First-principles data

[GGA-PBE] Y2TaNbO8 (#5), Lu-for-Y substitution (Lu_Y) (site 1 of 2), 1-in-4 replacement: lattice parameter a = 7.047 Å, cell parameter along the b axis = 11.03 Å, c-axis lattice parameter = 5.094 Å, ⟨d⟩ from the doped site to its 8 NNs = 2.335 Å, volume change per atom = -1.181 %
[GGA-PBE] MnFe2Co (#10), Ni-for-Fe substitution (Ni_Fe), 25% Ni substitution: lattice parameter a = 2.488 Å, cell parameter along the b axis = 4.036 Å, c-axis lattice parameter = 4.716 Å, ⟨d⟩ from the doped site to its 8 NNs = 2.482 Å, volume change per atom = 2.288 %
[GGA-PBEsol] HfPtSe4, ultrathin sheet: lattice parameter a = 3.711 Å, cell parameter along the b axis = 12.26 Å, ⟨d_NN⟩ = 2.558 Å, out-of-plane distance between the outermost atoms = 3.388 Å, average nearest-neighbor distance around Se (CN = 3) = 2.585 Å
[GGA-PBEsol] GaAlPSb (R3m), C substituting for P, 1 in 7: lattice parameter a = 4.009 Å, c-axis lattice parameter = 20.24 Å, ⟨d⟩ from the doped site to its 4 NNs = 2.044 Å, volume change per atom = -4.090 %
[GGA-PBE] GeSi4C5 (#156): lattice parameter a = 3.126 Å, c-axis lattice parameter = 12.80 Å
[GGA-PBEsol] Tl3VS4 (I-43m), Se substituting for S, 1 in 16: lattice parameter a = 7.445 Å, average distance from the dopant site to its nearest neighbor = 2.291 Å, volume change per atom = 0.547 %
[GGA-PBE] rock-salt ZrC (Fm-3m): lattice parameter a = 4.701 Å [experiment: a = 4.698 Å (polycrystal, X-ray diffraction)]
[r²SCAN] In3GaP4 (P3m1): lattice parameter a = 4.087 Å, c-axis lattice parameter = 26.97 Å
[GGA-PBEsol] K2BaSnO4 (P-1): lattice parameter a = 3.460 Å, cell parameter along the b axis = 6.459 Å, c-axis lattice parameter = 6.499 Å, mass density = 4.784 g/cm^3, ⟨d_NN⟩ = 2.313 Å, average nearest-neighbor distance around K (CN = 5) = 2.703 Å
[GGA-PBE] CsAlO2 (#227): lattice parameter a = 8.213 Å [experiment: a = 8.098 Å (diffraction)]
[GGA-PBEsol] Sc3In2N5 (C2/m), Pb substituting for Sc (site 1 of 2), 1 in 9: lattice parameter a = 10.67 Å, cell parameter along the b axis = 3.261 Å, c-axis lattice parameter = 7.954 Å, ⟨d⟩ from the doped site to its 6 NNs = 2.402 Å, volume change per atom = 2.818 %
[GGA-PBEsol] RhIrO4 (#65): lattice parameter a = 6.310 Å, cell parameter along the b axis = 6.363 Å, c-axis lattice parameter = 3.122 Å
[GGA-PBEsol] WMo3N4 (#42): lattice parameter a = 5.668 Å, cell parameter along the b axis = 5.688 Å, c-axis lattice parameter = 9.858 Å
[GGA-PBEsol] β-V2N (#162): lattice parameter a = 4.849 Å, c-axis lattice parameter = 4.492 Å [experiment: a = 4.91, c = 4.541 Å (β, hexagonal ε-Fe2N type, at nitrogen-rich phase boundary)]
[PBE+D3(BJ)] BiSbSeTe2 (#160): lattice parameter a = 4.255 Å, c-axis lattice parameter = 29.28 Å, mass density = 7.213 g/cm^3, ⟨d_NN⟩ = 2.992 Å, average layer spacing d_avg = 9.761 Å
[GGA-PBE] NiFe (#65): lattice parameter a = 3.590 Å, cell parameter along the b axis = 10.76 Å, c-axis lattice parameter = 3.529 Å
[GGA-PBEsol] MnCoP (#62): lattice parameter a = 5.773 Å, cell parameter along the b axis = 3.413 Å, c-axis lattice parameter = 6.596 Å, mass density = 7.403 g/cm^3, ⟨d_NN⟩ = 2.230 Å, minimum distance between any two atoms = 2.159 Å [experiment: a = 5.96, b = 3.49, c = 6.717 Å (diffraction, on the paper's own axes)]
[GGA-PBEsol] CoB (Pnma): lattice parameter a = 5.078 Å, cell parameter along the b axis = 3.051 Å, c-axis lattice parameter = 3.882 Å, mass density = 7.702 g/cm^3, ⟨d_NN⟩ = 1.952 Å, minimum distance between any two atoms = 1.843 Å [experiment: a = 5.247, b = 3.045, c = 3.954 Å (Guinier powder XRD, on the paper's own axes), density = 7.32 g/cm³ (theoretical density)]
[GGA-PBEsol] HfGe2 (#63), Bi-for-Ge substitution (Bi_Ge) (6-fold site), 5% Bi substitution: lattice parameter a = 3.824 Å, cell parameter along the b axis = 14.84 Å, c-axis lattice parameter = 3.789 Å, ⟨d⟩ from the doped site to its 6 NNs = 2.872 Å, volume change per atom = 2.531 %
[GGA-PBE] Nb3B2 (#127), Cr-for-Nb substitution (Cr_Nb) (6-fold site), 1-in-18 replacement: lattice parameter a = 6.185 Å, c-axis lattice parameter = 3.280 Å, ⟨d⟩ from the doped site to its 6 NNs = 2.424 Å, volume change per atom = -1.403 %
[LDA] Ti3AgS3 (#194): lattice parameter a = 8.010 Å, c-axis lattice parameter = 4.470 Å, mass density = 4.648 g/cm^3, ⟨d_NN⟩ = 2.422 Å, minimum distance between any two atoms = 2.367 Å
[r²SCAN] Y2Sc2In3N7 (#44), C-for-N substitution (C_N) (site 1 of 7), 7.14% C substitution: lattice parameter a = 3.324 Å, cell parameter along the b axis = 4.760 Å, c-axis lattice parameter = 23.01 Å, ⟨d⟩ from the doped site to its 6 NNs = 2.362 Å, volume change per atom = 0.865 %
[r2SCAN+D3(BJ)] 3R-NbS2: lattice parameter a = 3.333 Å, c-axis lattice parameter = 18.19 Å, mass density = 4.471 g/cm^3, ⟨d_NN⟩ = 2.472 Å, average layer spacing d_avg = 6.063 Å [experiment: a = 3.33, c = 17.81 Å (rhombohedral), density = 4.4 g/cm³ (rhombohedral, 298 K)]
[GGA-PBEsol] InGaAs2 (#8), Ge-for-Ga substitution (Ge_Ga) (site 2 of 2), 25% Ge substitution: lattice parameter a = 13.80 Å, cell parameter along the b axis = 4.205 Å, c-axis lattice parameter = 7.238 Å, ⟨d⟩ from the doped site to its 4 NNs = 2.513 Å, volume change per atom = 1.565 %
[GGA-PBEsol] Mg4ZnO5 (#166), F-for-O substitution (F_O) (site 3 of 3), 20% F substitution: lattice parameter a = 2.974 Å, ⟨d⟩ from the doped site to its 6 NNs = 2.378 Å
[GGA-PBE] MoP (#187), Se-for-P substitution (Se_P), biaxial ε_∥ = +2% on (0001), doping level 1/18: lattice parameter a = 3.308 Å, c-axis lattice parameter = 3.168 Å, ⟨d⟩ from the doped site to its 6 NNs = 2.537 Å, volume change per atom = 0.388 %
[LDA] YIn3N4 (#221), Si-for-N substitution (Si_N) (next to 4 In and 2 Y), 1-in-16 replacement: lattice parameter a = 4.746 Å, ⟨d⟩ from the doped site to its 6 NNs = 2.549 Å, volume change per atom = 4.804 %
[GGA-PBEsol] LN-type ZnSnO3: lattice parameter a = 5.287 Å, c-axis lattice parameter = 14.03 Å, mass density = 6.811 g/cm^3, ⟨d_NN⟩ = 2.010 Å, average nearest-neighbor distance around Sn (CN = 6) = 2.082 Å [experiment: a = 5.262, c = 14.003 Å (powder)]
[GGA-PBE] YNbO4 (P21): lattice parameter a = 5.248 Å, cell parameter along the b axis = 5.224 Å, c-axis lattice parameter = 5.429 Å, mass density = 5.543 g/cm^3, ⟨d_NN⟩ = 2.019 Å, conventional unit cell angle β = 98.35 degrees [experiment: YNbO4 (β-fergusonite, C2/c): density = 5.57 g/cm³ (calculated from cell)]
[GGA-PBE] TiZr2N3 (#164): lattice parameter a = 3.178 Å, c-axis lattice parameter = 7.745 Å
[GGA-PBEsol] CoRuCuAl (#119): lattice parameter a = 3.743 Å, c-axis lattice parameter = 6.968 Å
[GGA-PBEsol] Ge5Si3 (#1), In-for-Si substitution (In_Si) (site 3 of 3), 1-in-12 replacement: lattice parameter a = 3.981 Å, cell parameter along the b axis = 6.857 Å, c-axis lattice parameter = 6.882 Å, ⟨d⟩ from the doped site to its 4 NNs = 2.560 Å, volume change per atom = 1.675 %